Computed values

Eu2Mo4O15 (P-1); r2SCAN shifted to the HSE06 gap; long-wavelength refractive index 1.98; high-frequency dielectric constant 3.94; real part of the complex refractive index at 589 nm 2.05; long-wavelength birefringence 0.066; birefringence value (Δn) at λ = 589 nm 0.079; reciprocal dispersive power 16
FeClF₆ (P2₁); r2SCAN+U+rVV10; occupation n_3d per Fe atom 5.5; centroid of the occupied Fe 3d PDOS (E_VBM = 0) -5.20 eV; occupation n_3p per Cl atom 3.4; centroid of the occupied Cl 3p PDOS (E_VBM = 0) -4.54 eV; occupation n_2p per F atom 5.5; centroid of the occupied F 2p PDOS (E_VBM = 0) -2.76 eV
NiCaKCl₆ (C2); r2SCAN+U+rVV10 shifted to the HSE06 gap; computed offset of the absorption onset above the band gap 0.01 eV; direct-transition absorption onset at α = 10 × 10⁴ cm⁻¹ 1.76 eV; α_direct at λ = 589 nm 6.9 per μm; photovoltaic efficiency limit of a 0.5 μm film from direct optical transitions 28.2 %
Au₄Ag₂Mg₂Ba₃ (P3̄m1); r²SCAN; Im ε_inter at ħω = 3 eV 3.1; Im ε_inter at ħω = 5 eV 4.4
AgCu₅La (Pnma); r²SCAN; EFG Vzz (La) 2.56 ×10²¹ V/m²; EFG asymmetry parameter η at the La site 0.28; La quadrupolar coupling magnitude 12.8 MHz; La NQR frequency ν_NQR (highest line) 2.72 MHz; EFG Vzz (Ag) -1.90 ×10²¹ V/m²; EFG asymmetry parameter η at the Ag site 0.85
green phase Lu-211; r2SCAN+U; cell volume per atom 13 Å³ per atom [lab value: volume 13.18 Å³/atom (diffraction)]
NaFr₂Sb (P6₃/mmc); HSE06; computed band gap 0.7 eV
GaCdIO₆ (P3̄1c); r²SCAN; r²SCAN energy gap without spin-orbit interaction 2.30 eV